- Fe₃Co₃Si₂ (Pn-3m, no. 224): r2SCAN meta-GGA magnetic moment per atom 1.38 Bohr magnetons per atom; vs lab value: Fe1.5Co1.5Si (alloy, Fm-3m): saturation moment per atom = 1.405 μB (1.8 K, SQUID magnetometry)